At the r²SCAN+rVV10 level, CrTeCl (Pmmn) shows a volume of 24 Å³ per atom. At the r²SCAN+rVV10 level, AgNbF₆ (R3̄) shows a volume of 15 Å³ per atom. At the r2SCAN level, perovskite NaSbO₃ shows a volume of 11 Å³ per atom. Experimentally, it has a volume of 11.21 Å³/atom (diffraction). According to r²SCAN+U, AgCuFeO₄ (C2/m) has a volume of 12 Å³ per atom.